We ran CHGNet 0.3.0+D3(BJ) (machine-learned potential) on 2H-WSe2 in P63/mmc (+3% uniaxial strain along [11-20]) (remark: without LO-TO splitting) and found that its top optical phonon is 284 cm-1. In the lab, unstrained WSe2 (P63/mmc) shows a highest zone-centre phonon of 310 cm⁻¹ (resonant Raman scattering).

When Ti₂Sn₂S₇Se in P3m1 (+1.6% uniaxial strain along [1-100]) is calculated with PET-OMat-S+D3(BJ) (machine-learned potential), the volume is 21.3 Å³/atom.

We ran PBE+U on manganese bismuth vanadium oxide (Mn₂BiVO₆) in Cmcm and found that its energy of formation is -2.12 eV/atom.

When Cu2InAlO4 in P-3m1 (-1.5% biaxial strain in the (10-10) plane) is calculated with SevenNet-l3i5 (machine-learned potential), the volume is 12.0 Å³/atom.

We ran DFT (r2SCAN) on AuAgSn3 in C2 and found that its density of states within about 0.2 eV of the Fermi level is 0.353 states/eV per atom.

When strontium bismuth tantalum oxide (Sr₂BiTaO₆) in I4/m is calculated with DFT (LDA), the hole mass (harmonic mean over directions) is 0.449 m_e.

When Zr2AgCu3 in P3m1 is calculated with DFT (r2SCAN), the volume is 16.6 Å³/atom.

When ordered Sn₁.₅Ge₁.₅N₄ in Pm (+1.5% biaxial strain in the (100) plane) is calculated with DFT-PBE, the lattice constant a is 8.447 Å, the lattice constant b is 3.334 Å, the lattice constant c is 8.665 Å, the density is 5.398 g/cm³, the mean distance to the nearest neighbour is 1.920 Å and the shortest distance from Sn to its first shell of neighbours is 2.008 Å.